Calculated properties

## PbAg2O2 (C2/c, #15), +1.2% biaxial strain in the (010) plane
DFT-r2SCAN results
largest Ag–ligand distance in the first coordination shell: 2.106 Å
relative change in the (010) interplanar spacing: -1.748 %

## Co2LuGe2 (I4/mmm, #139), +3% uniaxial strain along [001]
DFT-HSE06 results
remark: without LO-TO splitting
highest phonon wavenumber at q = 0 (without LO–TO splitting): 324 cm⁻¹

## TiZr2Mg (P4/mmm, #123)
N12-SX results
density of states N(E) averaged over approximately EF ± 0.2 eV: 0.513 states/eV per atom

## Cd2SiTe4 (I-42m, #121)
DFT-r2SCAN results
hole eff. mass (directional harmonic avg.): 0.520 m_e

## Mg3BeTe2S2 (Cm, #8)
r²SCAN+D3(BJ)-ATM results
theoretical band gap Eg: 2.2 eV

## B2 KH, +2.4% biaxial strain in the (001) plane
DFT-HSE06 results
mean atomic volume: 21 Å³ per atom
measured: unstrained KH (Fm-3m): volume = 23.15 Å³/atom (diffraction)

## TaHf2N3 (C2/m, #12)
DFT-r2SCAN results
length of lattice vector a: 5.472 Å
b lattice parameter: 9.550 Å
cell length c: 3.167 Å
mass per unit volume: 14.26 g/cc
average nearest-neighbor distance: 2.223 Å
mean nearest-neighbour (NN) distance of hafnium for a coordination number of 6: 2.234 Å

## In6AsP3Sb2 (P1, #1)
DFT-r2SCAN results
lowest zone-centre optic mode frequency (negative when imaginary): 43.49 cm⁻¹

## BiCa3BrCl2 (P4/mmm, #123)
DFT-HSE06 results
remark: without LO-TO splitting
highest phonon wavenumber at q = 0 (without LO–TO splitting): 253 cm⁻¹

## Al3La2Ge (P-6m2, #187)
optB86b-vdW results
remark: doubtful: it includes the strain energy of another functional's geometry
enthalpy of formation: -0.6 eV per atom

## AlAg2Lu (Fm-3m, #225)
DFT-r2SCAN results
density of states N(E) averaged over approximately EF ± 0.2 eV: 0.329 states/eV per atom
⟨vF⟩: 7.463 10⁵ m/s
direction-averaged Drude plasma frequency: 5.271 eV
ρ × λ (directional average): 13.96 10⁻¹⁶ Ω m²

## SnKS3 (P-1, #2), -4.5% biaxial strain in the (001) plane, other dimensions held
DFT-r2SCAN results
remark: without LO-TO splitting
highest phonon wavenumber at q = 0 (without LO–TO splitting): 485 cm⁻¹

## AlNiFeTi (F-43m, #216)
HSE03 results
remark: doubtful
total magnetic moment per atom: 0.3 μB/atom

## Al3Ga5As8 (P3m1, #156)
DSH results
theoretical band gap Eg: 1.9 eV

## Sn3Pb3SeS5 (Cm, #8), +0.75% biaxial strain in the (100) plane
r²SCANh results
theoretical band gap Eg: 1.1 eV

## Zr3S2Se4 (R3, #146), +1% uniaxial strain along [0001]
PET-OMat-S+D3(BJ) (machine-learned potential) results
mean atomic volume: 24 Å³ per atom